{"compound": "MgScAu2", "space_group": "P4/mmm", "method": "DFT (LDA)", "electronic DOS in a window of about ±0.2 eV centered on the Fermi energy [states/eV per atom]": 0.467, "avg. Fermi velocity vF [10⁵ m/s]": 7.268, "structural energy difference relative to the Fm-3m form [meV atom⁻¹]": 33.73}
{"compound": "Mg2Ta2O7", "space_group": "Fd-3m", "method": "DFT (r2SCAN)", "remark": "doubtful", "mh* (harmonic average over directions) [m0]": 1.656}
{"compound": "B19 PtV", "space_group": "Pmma, no. 51", "system": "-1.6% [010] uniaxial strain", "method": "DFT (r2SCAN)", "lattice parameter a [Å]": 4.391, "lattice constant b [Å]": 2.638, "cell length c [Å]": 4.795, "density [g/cc]": 14.71, "mean nearest-neighbour (NN) spacing [Å]": 2.638, "minimum distance from Pt to its nearest neighbors [Å]": 2.638, "expt.": "PtV (Pmma): a = 4.413, b = 2.693, c = 4.767 Å (X-ray powder diffraction, on the paper's own axes)"}
{"compound": "Cs2NbO4Rb", "space_group": "I-42m, no. 121", "method": "DFT (PBEsol)", "mh* (harmonic average over directions) [m0]": 2.025, "GH [GPa]": 6.89, "VRH Young's modulus [GPa]": 19.14, "C11 [GPa]": 35.83, "C12 [GPa]": 22.74}
{"compound": "AgCl6IrK2", "space_group": "P-3m1, no. 164", "system": "+1% [1-100] uniaxial strain", "method": "hybrid DFT (HSE06)", "average strain perpendicular to the loading direction [%]": -0.183}
{"compound": "O3SrZr", "space_group": "R-3, no. 148", "method": "r2SCAN+D3(BJ)", "average volume per atom [A^3/atom]": 14.8, "expt.": "O3SrZr (Pnma): volume = 13.79 Å³/atom (diffraction)"}
{"compound": "HgTe5Zn4", "space_group": "R3m, no. 160", "system": "at p = 1.5 GPa", "method": "PET-OMat-S (machine-learned potential)", "average volume per atom [A^3/atom]": 29.9}
{"compound": "4H-Cu", "space_group": "P63/mmc, no. 194", "method": "DFT (PBEsol)", "softest optical mode frequency at q = 0 (negative if unstable) [cm-1]": 80.71}